Calculated properties

compound & space group & case & functional & remark & result & experimental value \\
\hline
ordered Ta0.5Nb0.5Al3 & #12 & at 8 GPa & GGA-PBEsol & - & DOS within ~0.2 eV of EF 0.125 states/eV per atom & - \\
Fe3Pd & #187 & - & r²SCAN & - & DOS within ~0.2 eV of EF 0.902 states/eV per atom; average Fermi velocity 2.795 10⁵ m/s; spin polarization near EF -71.25 %; maximum local spin moment 2.863 μ_B & - \\
millerite (nickel(II) sulfide) & - & +2% biaxial strain in the (0001) plane & GGA-PBEsol & - & DOS within ~0.2 eV of EF 0.495 states/eV per atom; strain energy per atom 7.735 meV/atom; avg. in-plane stress (+ = tension) 4.680 GPa & - \\
AgCuNiSn & #160 & at 10 GPa & r²SCAN & - & DOS within ~0.2 eV of EF 0.372 states/eV per atom & - \\
calcite-type vanadium borate & - & - & GGA-PBE & - & DOS within ~0.2 eV of EF 0.393 states/eV per atom; spin polarization near EF 100 %; maximum local spin moment 1.907 μ_B & - \\
TaW3Si3Ge & #25 & - & GGA-PBEsol & - & DOS within ~0.2 eV of EF 0.521 states/eV per atom & - \\
LaIr2 & Fd-3m & - & GGA-PBEsol & doubtful & DOS within ~0.2 eV of EF 0.571 states/eV per atom & - \\
MoAg6 & #225 & -0.5% uniaxial strain along [111] & GGA-PBE & - & DOS within ~0.2 eV of EF 0.463 states/eV per atom; spin polarization near EF -3.77 %; maximum local spin moment 3.072 μ_B & - \\
WCrB8 & #12 & - & r²SCAN & - & DOS within ~0.2 eV of EF 0.107 states/eV per atom & - \\
Ni3Al5 & #123 & +2% biaxial strain in the (001) plane & GGA-PBE & doubtful: the k-mesh, or the interpolation on it, may be too coarse & DOS within ~0.2 eV of EF 0.282 states/eV per atom & - \\
L10 NiFe & - & -1.2% biaxial strain in the (001) plane & GGA-PBEsol & - & DOS within ~0.2 eV of EF 0.644 states/eV per atom; average Fermi velocity 4.579 10⁵ m/s; spin polarization near EF -24.43 %; maximum local spin moment 2.489 μ_B; strain energy per atom 3.511 meV/atom; avg. in-plane stress (+ = tension) -3.714 GPa & unstrained NiFe (alloy, Fm-3m): ordered moment = 2.6 μB (for Fe, neutron diffuse scattering) \\
PtZnAl4 & #97 & +1.6% uniaxial strain along [001], other dimensions held & GGA-PBEsol & - & DOS within ~0.2 eV of EF 0.353 states/eV per atom & - \\